First-principles data

| compound | space group | experiment | theory | remark | elastic tensor component C$_{11}$ [GPa] | elastic tensor component C$_{12}$ [GPa] | elastic tensor component C$_{13}$ [GPa] | elastic tensor component C$_{33}$ [GPa] | elastic tensor component C$_{44}$ [GPa] | elastic tensor component C$_{66}$ [GPa] |
|---|---|---|---|---|---|---|---|---|---|---|
| CoFe$_2$O$_4$ | Imma | - | DFT (PBE) | in the model cell's axes, which needn't be the real crystal's | 271 | 119 | 136 | 228 | 59.0 | 46.2 |
| rhombohedral Bi2Te3 | R-3m | C11 68.47 GPa (single crystal, 300 K, sound velocity), C12 21.8 GPa (280 K, ultrasound), C13 27 GPa (280 K, ultrasound), C33 52 GPa (Brillouin scattering near the c axis), C44 27.4 GPa (at room temperature, on a single crystal), C66 23.35 GPa (single crystal, 300 K, sound velocity) | B3LYP | it relaxed far from the starting structure; from a calculation that gave no moduli | 39.8 | 9.3 | 0.4 | 0.4 | -0.1 | 15.2 |